Computed values

Tb3CuSnS7 (terbium copper tin sulfide) (space group P6_3) was studied in r2SCAN meta-GGA, where its density equals 5.71 g/cm³ and its energy above competing phases equals 4 meV/atom. When Tb3CuSnS7 (P63) is measured, the density is 5.79 g/cm³ (hexagonal, calculated from X-ray cell). Within PBEsol+DMFT at 600 K, paramagnetic, Mg3IrO6 (space group R-3) is found to have an instantaneous local moment by DMFT of 2.386 μB, a lasting local moment by DMFT of 2.00 μB and a paramagnet's gap by DMFT of 0.6 eV. the (331) full-Heusler AlCo2Fe surface was studied in r2SCAN meta-GGA, where its work function equals 4.49 eV. Within r2SCAN meta-GGA, Al2Na2S3Te (space group Fmm2) is found to have a volume of 23.2 Å³/atom. BaSrMgAs2 (barium strontium magnesium arsenide) (space group Cmc2_1) was studied in r²SCAN+rVV10, where its magnetic moment equals 0.00 μB/atom. BiCrO6Te (space group P-31c) was studied in PBEsol+DMFT at 600 K, where its magnetic ions' share of the states at the poorer edge of the gap by DMFT, taken as 0 if there is no gap or a wide band sets it equals 50 %. Within r2SCAN meta-GGA, Na2SnTe4 (space group P21/c) is found to have a formation energy of -0.56 eV/atom. Li4Ni5O10 (lithium nickel oxide) (space group P-1) was studied in r2SCAN meta-GGA, where its formation energy equals -1.46 eV/atom. Within HSE06 hybrid DFT, Ba3ZnO4 (barium zinc oxide) (space group R-3c) is found to have a calculated band gap of 3.47 eV. Within r²SCAN+U, perovskite GdO3Ti is found to have a largest atomic moment of 6.83 μB, a magnetisation of 1.18 T and a lead of parallel spins over the best other order of -25 meV per magnetic atom. Measurements on it find a saturation moment per atom of 1.2 μB (single crystal, magnetometry). BrCsO4 (space group I4_1/amd) was studied in r²SCAN+rVV10, where its magnetic moment equals 0.00 μB/atom. Within r2SCAN meta-GGA, the (100) surface of SmPt2Si2 (space group P4/nmm) is found to have a surface energy of 1.38 J/m2. Ag2GeTe4Zn (space group I-4) was studied in HSE06, with r²SCAN's spin-orbit correction, where its calculated band gap in the cell equals 0.69 eV. Within r2SCAN meta-GGA, a (30-31)-oriented surface of CaNi4In6 intermetallic (space group P-6m2) (without spin polarization) is found to have a surface energy of 0.98 J/m2. Ba2Ir3O8 (barium iridium oxide) (space group C2/m) was studied in PBEsol+DMFT at 600 K, where its magnetic ions' share of the states at the poorer edge of the gap by DMFT, taken as 0 if there is no gap or a wide band sets it equals 0.00 %. Within r2SCAN meta-GGA, Cr2TiO5 (chromium titanium oxide) (space group Cmcm) is found to have a formation energy of -2.74 eV/atom. Within r2SCAN meta-GGA, Li5GaF8 (space group P4332) is found to have a density of 3.11 g/cm³, an energy above competing phases of 5 meV/atom and a cohesive energy of 4.38 eV/atom. Li4BaBi2 intermetallic (space group R-3m) was studied in r²SCAN+rVV10, where its shear modulus equals 23 GPa and its Young's modulus equals 54 GPa. Within r2SCAN meta-GGA, YMg2Fe9 intermetallic (space group R-3m) is found to have a shear modulus of 63 GPa and a Young's modulus of 156 GPa. GdFeB4 (gadolinium iron boride) (space group Pbam) was studied in r2SCAN meta-GGA, where its largest atomic moment equals 6.96 μB, its magnetisation equals 1.09 T, its size of the spin polarisation at Fermi level equals 21 % and its lead of parallel spins over the best other order equals -28 meV per magnetic atom. Ca2Ni3O8 (space group C2/m) was studied in r²SCAN+U, where its magnetic moment equals 0.00 μB/atom. Within r2SCAN meta-GGA, Nb3WMo intermetallic (space group C2/m) is found to have a magnetic moment of 0.00 μB/atom. Ca3CdO4 (space group Cmmm) was studied in AFQMC on cohesion (against r²SCAN), where its correction by AFQMC to the cohesive energy equals -0.12 eV per atom. A (211)-oriented surface of Co3CdN (cobalt cadmium nitride) (space group Pm-3m) was studied in r2SCAN meta-GGA, where its surface energy equals 1.68 J/m2. GdZnIn intermetallic (space group P6_3/mmc) was studied in r2SCAN meta-GGA, where its formation energy equals -0.53 eV/atom. BaLa2PtO5 (barium lanthanum platinum oxide) (space group P4/mbm) was studied in G0W0@HSE06, where its least direct gap by G0W0 from HSE06 equals 4.50 eV and its excess of the least direct gap over the band gap by G0W0 from HSE06 equals 0.25 eV. Within r2SCAN meta-GGA, the (001) surface of Pr3Ge2Si2 (space group Immm) is found to have a work function of 2.45 eV. Within r2SCAN meta-GGA, Ag2HgGeTeSe3 (space group P1) is found to have a formation energy of -0.22 eV/atom. KO4ScSi (space group Pnma) was studied in DD-RSH-CAM, where its calculated band gap equals 8.15 eV. MnCo3Ga4 intermetallic (space group I4/mmm) was studied in r2SCAN meta-GGA (remark: not an altermagnet), where its spin polarisation of a current along its best direction equals 0.00 %, its largest altermagnetic splitting equals 0.00 eV and its mean altermagnetic splitting equals 0.000 eV. ZrCuGa intermetallic (space group P6_3/mmc) was studied in r2SCAN meta-GGA, where its magnetic moment equals 0.00 μB/atom. ScMn2Ga5 (space group I4/mmm) was studied in r2SCAN meta-GGA, where its shear modulus equals 64 GPa and its Young's modulus equals 154 GPa.